First-principles data

- CaAgAsO4 (Cmcm): MACE-MPA-0+D3(BJ) (machine-learned potential) volume 14.1 Å³ per atom
- MgCdSe2 (P-4m2), under biaxial strain of -1.2% in the (001) plane: WC volume 26.9 Å³ per atom
- SbSAt (P21/m): HSE06 volume 38.4 Å³ per atom
- FeB-type titanium monosilicide, under biaxial strain of +1.6% in the (100) plane: vdW-DF2 volume 16.0 Å³ per atom
- ZrSc7Sb4 (I-42m): PET-OMAD-S (machine-learned potential) volume 22.3 Å³ per atom
- SiC3 (P31m): GFN1-xTB (tight binding) volume 8.3 Å³ per atom
- LaAu2ZnGa (I-4m2): vdW-DF-cx (remark: doubtful: it relaxed to a cell whose proportions differ from the given one's by over 8%) volume 20.6 Å³ per atom
- CaCd2C3N6 (C2/m): AM05 volume 13.7 Å³ per atom
- Nb2Ru2CN (Pm): r2SCAN volume 12.6 Å³ per atom
- Nb2PdPt5 (C222): HISS volume 15.3 Å³ per atom
- TaNb5As2P4 (Imm2): PET-OMAD-S (machine-learned potential) volume 16.1 Å³ per atom
- CaMgAgY (F-43m): PET-OMat-S (machine-learned potential) volume 26.4 Å³ per atom
- Y2PtTe (R3m): HSE06 volume 27.3 Å³ per atom
- RhIn2 (I4/mcm): PBEsol volume 19.5 Å³ per atom
- Hf6NiPt (Pm-3): r2SCAN volume 19.1 Å³ per atom
- Ba2SrLa3N3O3 (Cm): MACE-MPA-0+D3(BJ) (machine-learned potential) volume 19.0 Å³ per atom
- CsAlS2 (C2/c), +1.6% [010] uniaxial strain: r2SCAN volume 31.6 Å³ per atom
- MnRu2As (Fm-3m): HSE06 volume 13.4 Å³ per atom
- In2NP (P3m1): LDA volume 19.7 Å³ per atom
- MoW3O6 (R3): r2SCAN volume 10.5 Å³ per atom
- Cs3RbLi2P2 (Pm), +3% uniaxial strain along [100]: rev-vdW-DF2 volume 35.0 Å³ per atom
- Pb3CdSe4 (R-3m): GFN1-xTB (tight binding) volume 25.7 Å³ per atom
- AgInGeSe4 (I-4), +1.5% [001] uniaxial strain: AM05 volume 26.3 Å³ per atom
- CoAl2 (P4/mmm): HSE06 volume 14.4 Å³ per atom
- TaV7W2Cr2 (I4mm): r2SCAN volume 13.7 Å³ per atom
- Sr2ZnTe2F2 (P-4m2): TM volume 23.5 Å³ per atom
- YPdP (P63/mmc), under biaxial strain of +1% in the (0001) plane: HISS volume 18.8 Å³ per atom
- In4B2P3As3 (P3m1), under an applied pressure of 4 GPa: PBEsol volume 20.7 Å³ per atom
- Cd2OS (Cm): PBEsol volume 19.8 Å³ per atom
- BaZn2 (P6/mmm): LDA volume 24.9 Å³ per atom
- silver tantalate (AgTaO3) (R-3c): B3LYP volume 12.5 Å³ per atom [measured: AgTaO3 (R3c): volume 12.10 Å³/atom (diffraction)]
- hexagonal close-packed nickel: HSE12 volume 12.1 Å³ per atom [measured: Ni (Fm-3m): volume 10.94 Å³/atom (diffraction)]